Simulation summary

1. L12 PdNi3 (Pm-3m): PBEsol (remark: doubtful) crystal density 10.17 g/cm³
2. Cu3Au-type Ni3Pt: PBE crystal density 12.62 g/cm³, mean NN distance 2.584 Å, lattice constant a 3.655 Å, mean distance d_avg of the 12 nearest atoms from the Pt site 2.584 Å [lab value: a = 3.65 Å (L1_2)]
3. TaWSi4 (Cmmm): r2SCAN crystal density 9.467 g/cm³, mean NN distance 2.648 Å, lattice constant a 4.587 Å, cell parameter along the b axis 7.958 Å, c-axis lattice parameter 4.585 Å, mean distance d_avg of the 10 nearest atoms from the Ta site 2.649 Å
4. Cu3ZnO4 (Pmm2): PBEsol crystal density 6.211 g/cm³, mean NN distance 1.965 Å, lattice constant a 3.753 Å, cell parameter along the b axis 3.992 Å, c-axis lattice parameter 5.711 Å, mean distance d_avg of the 5 nearest atoms from the Cu site 2.046 Å
5. CuZr (Pm-3m), uniaxial [110] strain of +1.6%: PBEsol crystal density 7.660 g/cm³, mean NN distance 2.782 Å, shortest Zr–neighbor distance in the first coordination shell 2.782 Å, maximum first-shell Zr–neighbour separation r_max 2.805 Å [lab value: unstrained CuZr (amorphous): density 7.3 g/cm³ (melt-spun metallic glass ribbon)]
6. ordered HfS1.2Se0.8 (P-3m1), P-3m1 atomic arrangement with 10% mixed pairs: PBE+D3(BJ) crystal density 6.865 g/cm³, mean NN distance 2.592 Å, lattice constant a 3.650 Å, c-axis lattice parameter 29.37 Å
7. Ag2MgHfSe4 (P-3m1): PBEsol crystal density 6.329 g/cm³, mean NN distance 2.488 Å, lattice constant a 3.735 Å, c-axis lattice parameter 15.95 Å, mean distance d_avg of the 2 nearest atoms from the Ag site 2.443 Å
8. Ba2ZrSnO6 (Fm-3m): PBEsol crystal density 6.742 g/cm³, mean NN distance 2.244 Å, lattice constant a 8.301 Å, mean distance d_avg of the 4 nearest atoms from the Ba site 2.935 Å
9. Na3Bi (Fm-3m): PBEsol crystal density 4.216 g/cm³, mean NN distance 3.288 Å, lattice constant a 7.594 Å, mean distance d_avg of the 8 nearest atoms from the Bi site 3.288 Å [lab value: Na3Bi (P63/mmc): density 3.7 g/cm³ (X-ray density)]
10. cubic VO: r2SCAN (remark: not the ground state; doubtful) crystal density 6.130 g/cm³, mean NN distance 2.085 Å, lattice constant a 4.171 Å, mean distance d_avg of the 6 nearest atoms from the O site 2.085 Å [lab value: density 5.6 g/cm³, a = 4.062 Å (cubic)]
11. ordered GeS0.6Te0.4 (I4/mmm): LDA crystal density 5.517 g/cm³, mean NN distance 2.634 Å, lattice constant a 3.943 Å, c-axis lattice parameter 27.67 Å, mean distance d_avg of the 6 nearest atoms from the Ge site 2.785 Å
12. Na2SnCSbO7 (P21/m): PBEsol crystal density 3.728 g/cm³, mean NN distance 1.801 Å, lattice constant a 5.686 Å, cell parameter along the b axis 7.236 Å, c-axis lattice parameter 8.890 Å, cell angle beta (conventional cell) 90.80 °
13. PbZrO3 (P4mm): PBE crystal density 7.734 g/cm³, lattice constant a 4.151 Å, c-axis lattice parameter 4.316 Å [lab value: PbZrO3 (Pbam): density 8.3 g/cm³]
14. TaSiGe2 (P-4m2): r2SCAN crystal density 6.305 g/cm³, mean NN distance 2.449 Å, lattice constant a 3.921 Å, c-axis lattice parameter 6.069 Å, mean distance d_avg of the 4 nearest atoms from the Ta site 2.543 Å
15. ordered PbS0.25Se0.5Te0.25 (Pm): rev-vdW-DF2 crystal density 7.834 g/cm³, mean NN distance 2.972 Å, lattice constant a 4.415 Å, cell parameter along the b axis 4.387 Å, c-axis lattice parameter 12.55 Å, cell angle beta (conventional cell) 90.36 °
16. ordered HgTe0.5S0.5 (R-3m): PBE crystal density 9.211 g/cm³, mean NN distance 2.887 Å, lattice constant a 4.115 Å, c-axis lattice parameter 20.69 Å, mean distance d_avg of the 6 nearest atoms from the Hg site 2.939 Å
17. PdPt3Ge2Si2 (Pm): PBE crystal density 11.54 g/cm³, mean NN distance 2.478 Å, lattice constant a 5.811 Å, cell parameter along the b axis 3.632 Å, c-axis lattice parameter 6.091 Å, cell angle beta (conventional cell) 90.04 °
18. ordered Ge0.75Si0.25O2 (R-3): PBEsol crystal density 6.190 g/cm³, mean NN distance 1.848 Å, lattice constant a 6.523 Å, c-axis lattice parameter 8.167 Å, mean distance d_avg of the 6 nearest atoms from the Ge site 1.927 Å
19. FeO2 (Fd-3m): PBE crystal density 4.541 g/cm³, mean NN distance 1.903 Å, lattice constant a 8.010 Å, mean distance d_avg of the 6 nearest atoms from the Fe site 1.903 Å
20. NiAgCo2 (P4mm): PBE crystal density 9.347 g/cm³, mean NN distance 2.489 Å, lattice constant a 2.640 Å, c-axis lattice parameter 7.249 Å, mean distance d_avg of the 12 nearest atoms from the Co site 2.564 Å
21. perovskite NaSbO3, optimized starting from the Pna2_1 phase: r2SCAN crystal density 5.675 g/cm³, mean NN distance 2.041 Å, lattice constant a 5.462 Å, cell parameter along the b axis 7.672 Å, c-axis lattice parameter 5.383 Å, minimum distance from Na to any other atom 2.288 Å [lab value: a = 5.438, b = 7.662, c = 5.382 Å (diffraction, on the paper's own axes); NaSbO3 (brizziite, R-3): density 4.95 g/cm³ (calculated from X-ray cell)]
22. In3Na5O4 (Cmmm), 5 GPa: PBE crystal density 4.519 g/cm³, mean NN distance 2.231 Å, mean distance d_avg of the 2 nearest atoms from the Na site 2.326 Å
23. CsTlBr3 (Fm-3m): r2SCAN crystal density 4.796 g/cm³, mean NN distance 3.075 Å, lattice constant a 11.69 Å, average Br-site bond length (first coordination sphere) 2.772 Å
24. C15 HfNi2 (Fd-3m): PBE crystal density 11.85 g/cm³, mean NN distance 2.588 Å, lattice constant a 6.923 Å, mean distance d_avg of the 16 nearest atoms from the Hf site 2.902 Å [lab value: a = 6.906 Å (diffraction)]
25. Pb2CGe (P3m1): PBE crystal density 7.983 g/cm³, mean NN distance 2.483 Å, lattice constant a 4.119 Å, c-axis lattice parameter 14.13 Å
26. Mg3SeTe2 (I-4m2): PBEsol crystal density 3.659 g/cm³, mean NN distance 2.690 Å, lattice constant a 4.448 Å, c-axis lattice parameter 18.68 Å, mean distance d_avg of the 4 nearest atoms from the Mg site 2.717 Å
27. AlNbAs2I2 (P2/m): r²SCAN+D3(BJ) crystal density 5.478 g/cm³, mean NN distance 2.618 Å, lattice constant a 6.402 Å, cell parameter along the b axis 3.833 Å, c-axis lattice parameter 6.618 Å, cell angle beta (conventional cell) 102.3 °
28. Heusler MoCo2Ge: PBEsol (remark: doubtful) crystal density 9.688 g/cm³, mean NN distance 2.517 Å, lattice constant a 5.813 Å, mean distance d_avg of the 8 nearest atoms from the Mo site 2.517 Å
29. cubic WO3, uniaxial [110] strain of -0.5%: PBEsol crystal density 7.021 g/cm³, mean NN distance 1.899 Å, shortest W–neighbor distance in the first coordination shell 1.899 Å, maximum first-shell W–neighbour separation r_max 1.901 Å, mean strain normal to the load axis 0.172 % [lab value: unstrained WO3 (monoclinic, P21/c): density 7.2 g/cm³]
30. NaLaZr2O6 (Fm-3m): r2SCAN crystal density 5.227 g/cm³, mean NN distance 2.231 Å, lattice constant a 8.241 Å, mean distance d_avg of the 6 nearest atoms from the Zr site 2.060 Å
31. Cs3RbCl4 (Cmmm), Cmmm order with 42% unlike pairs: PBE crystal density 3.612 g/cm³, mean NN distance 3.570 Å, lattice constant a 8.319 Å, cell parameter along the b axis 16.63 Å, c-axis lattice parameter 8.319 Å
32. MgCd2CuS4 (P3m1): r2SCAN crystal density 4.046 g/cm³, mean NN distance 2.426 Å, lattice constant a 4.007 Å, c-axis lattice parameter 13.02 Å, mean distance d_avg of the 4 nearest atoms from the Cu site 2.353 Å